Calculated properties

Formula	Space group	System	Method	Remark	Result	experiment
skutterudite iridium triantimonide	-	biaxially strained by -0.8% in the (111) plane	optB88-vdW	doubtful: the gap is so narrow that the bands may be crossed or inverted	theoretical min. direct gap 0.059 eV	-
MgZnCd2Te4	Cm, no. 8	-	DFT-PBEsol	-	atomic volume 32.3 Å^3/atom	-
ReInAl2	I4/mmm, no. 139	with the lattice vectors of MnInAl2	DFT-PBEsol	-	average distance from each atom to its closest neighbor 2.759 Å; Re-site bond length averaged over the 12 nearest neighbours 2.807 Å	-
ceria (CeO2)	Fm-3m, no. 225	+1.5% equibiaxial strain in (111), other strain components zero	LDA (VWN)	-	theoretical band-gap energy 1.83 eV	unstrained CeO2 (Fm-3m): band gap = 3.2 eV (bulk)
Rb2InScS4	P2/m, no. 10	with the lattice vectors of Rb2YScS4	DFT-PBEsol	-	theoretical min. direct gap 1.531 eV	-
A15 V3Sn	-	biaxially strained by +1% in the (001) plane	r2SCAN+SOC	-	atomic volume 15.2 Å^3/atom	unstrained V3Sn (Pm-3n): volume = 15.39 Å³/atom (diffraction)
LaAuGa2	R-3m, no. 166	biaxially strained by -1.5% in the (0001) plane	PET-MAD-S 1.6 (machine-learned potential)	-	atomic volume 21.7 Å^3/atom	-
ordered LuCl1.5I1.5	P-6, no. 174	-	SG4	-	ε_∞ (isotropic average) 4.434; direction-averaged n(0) 2.106	-
sulfur trioxide	P21/c, no. 14	-	PBE0-1/3	-	theoretical band-gap energy 9.23 eV	-
MgZrIrAl	F-43m, no. 216	-	PET-OMAD-S (machine-learned potential)	-	atomic volume 16.5 Å^3/atom	-
ZnHfO3	R3c, no. 161	-	DFT (r2SCAN)	doubtful: two programs disagree under PBEsol	total (electronic + ionic) dielectric constant 27.9	-
MgScNO	P4/mmm, no. 123	6 GPa	DFT (r2SCAN)	-	atomic volume 10.3 Å^3/atom	-